With r2SCAN0, we obtain for Bi_Ca in CsCaHF2 [P4/mmm] (1 in 6) (remark: doubtful) a computed largest gap near EF of 2.828 eV.

Calculations on the (110) surface of ZrAu [P4/nmm] (12.4 Å film) with DFT (PBEsol) yield an E_vac − EF of 4.27 eV.

Calculations on SrO2 [Immm] with SevenNet-l3i5 (machine-learned potential) yield a cell volume per atom of 15.5 Å^3/atom. Measurements on SrO2 (I4/mmm) find a volume of 13.76 Å³/atom (diffraction).

Calculations on the (110) surface of Zr2Pt2GaBi [I-42d] (8.9 Å film) with DFT (r2SCAN) yield a mean nearest-neighbour (NN) spacing of 2.632 angstrom, a slab thickness d between the centres of the outermost atoms of 7.462 angstrom and a minimum interatomic distance of 2.577 angstrom.

With MN15-L, we obtain for SrCaAuP [Cm] (remark: doubtful) a harmonic mean of the directional hole effective masses of 1.812 m₀.

With TASK, we obtain for a (010) thin film of HgGa2Se2 (about 9 Å thick ({11-20} on the underlying hexagonal axes), with Te for the outermost Se) an electron affinity χ of 3.42 eV.

With DFT (PBEsol), we obtain for neutral N_i in ZrTi5N6 [P4/mmm] (48-atom cell, from the pure elements) an energy of formation of 3.12 eV.

Calculations on B19 TiPd (100) (9.1 Å film) with hybrid DFT (HSE06) yield a computed Eg of 0.00 eV.

Calculations on neutral Hf_Zr in HfZrNi4 [F-43m] (24-atom cell, from the pure elements) with DFT (PBEsol) yield an energy of formation of -0.18 eV.

Calculations on a two-dimensional (2D) nanosheet of CrPO5 [P4/n] (2 layers) with DFT (r2SCAN) yield a maximum site-projected spin moment of 1.110 Bohr magnetons.

With DFT (r2SCAN), we obtain for Sc4Pd3In [R-3m] an a-axis length of 4.761 angstrom and a c-axis lattice parameter of 23.30 angstrom.

With PBEsol+U+SOC, we obtain for Br_S in UOS [P4/nmm] (1 in 8) (remark: doubtful) an electronic density of states near the Fermi level (within about 0.4 eV) of 0.112 states/eV per atom.

Calculations on Li2NbF6 (10-11) [P-31m] (12.5 Å film) with DFT-LDA (remark: doubtful: it includes the strain energy of another functional's geometry) yield a specific surface energy of 0.58 J/m².

Calculations on the (110) surface of ScTa4Fe5 [P4/mmm] (8.6 Å film) with HISS (remark: doubtful) yield an E_vac − EF of 4.43 eV.

Calculations on BaHfSe3 (001) [Cmcm] (7.8 Å film) with BEEF-vdW (remark: doubtful: it includes the strain energy of another functional's geometry) yield a specific surface energy of 0.44 J/m².

With hybrid DFT (HSE06), we obtain for neutral Al_Sc (site 2 of 2) in YSc3Al2N6 [C2/m] (36-atom cell, from the pure elements) (remark: doubtful: it includes the strain energy of another functional's geometry) an energy of formation of 2.18 eV.

Calculations on Pt2PdNi5 [R3m] with TM (remark: doubtful: it includes the strain energy of another functional's geometry) yield a heat of formation of 0.02 eV/atom.

Calculations on Al_Ga in orthorhombic perovskite LaGaO3 (1 in 8) with DFT (r2SCAN) yield an energy of substitution of -3.15 eV.

With hybrid DFT (HSE06), we obtain for Au_Ag in Ti3Ag [P4/nmm] (1 in 8) an electronic density of states near the Fermi level (within about 0.4 eV) of 0.776 states/eV per atom.

With DFT (PBEsol), we obtain for Fe3Co2Pd (101) [P4/mmm] (10.4 Å film) an electronic density of states near the Fermi level (within about 0.2 eV) of 0.686 states/eV per atom, an electron spin polarization in an energy window around EF of -53.55 % and a maximum site-projected spin moment of 2.973 Bohr magnetons.

With hybrid DFT (HSE06), we obtain for Cu7Al3 (110) [C2/m] (10.7 Å film) an electronic density of states near the Fermi level (within about 0.2 eV) of 0.261 states/eV per atom.

Calculations on YCo4Sn2Ge4 [I-42m] with DFT (r2SCAN) yield a heat of formation of -0.24 eV/atom.

With hybrid DFT (HSE06), we obtain for Ti2RhN (11-20) [R-3m] (5.8 Å film) a computed Eg of 0.00 eV.

Calculations on FeGa3 [P42/mnm] with PBEsol+DMFT yield a max. long-lived d moment (PM state) of 0.017 Bohr magnetons and a largest instantaneous d-electron local moment of 1.639 Bohr magnetons.